| Crystal | Space group | Case | Theory | Remark | Result | lab value |
|---|---|---|---|---|---|---|
| BaMg2P2O8 | R-3 | - | PET-OMat-S+D3(BJ) (machine-learned potential) | without LO-TO splitting | top zone-centre optical mode 1131 1/cm | - |
| MgSi2O5 | Cmcm | - | r2SCAN | - | lowest q = 0 optical phonon frequency ν_opt (minus sign if imaginary) 156.8 1/cm | - |
| W2MoSi6 | Fmmm | - | r2SCAN | - | volume per atom 13.4 Å³ per atom | - |
| A15 Nb3Au | - | +1% (110) biaxial strain | PET-MAD-S 1.6 (machine-learned potential) | - | volume per atom 17.9 Å³ per atom | unstrained Nb3Au (Pm-3n): volume = 17.73 Å³/atom (diffraction) |
| SrFe2S4 | I4/m | - | MS-PBEl | doubtful | effective mass of electrons 2.31 m0 | - |
| LuZnAsO | P4/nmm | - | PBEsol | without LO-TO splitting | top zone-centre optical mode 523 1/cm | - |
| Ag7Sn | Fm-3m | - | GAM | - | electronic density of states near the Fermi level (within about 0.2 eV) 0.267 states/eV per atom | - |
| Sc3Bi2Se | Immm | - | r2SCAN | - | calculated energy gap 0.00 eV | - |
| Rb2Li2SnO4 | C2/m | - | SCAN | - | calculated smallest direct gap 3.547 eV | - |
| TiMoSi2C4 | P3m1 | - | r2SCAN | - | length of lattice vector a 3.163 angstrom; c lattice constant 10.79 angstrom; density 4.405 g/cm3; mean distance to the closest neighbouring atom 1.927 angstrom; minimum first-shell distance around Ti 1.969 angstrom; longest center-to-vertex distance in the Ti coordination polyhedron 2.134 angstrom | - |
| HfTiZrSn | P4mm | - | PBEsol | without LO-TO splitting | top zone-centre optical mode 208 1/cm | - |
| Pb4Se3S5 | Cm | - | rSCAN | doubtful: it includes the strain energy of another functional's geometry | mixing energy relative to PbS2 and PbSe2 in the Fd-3m structure 1.025 meV atom⁻¹ | - |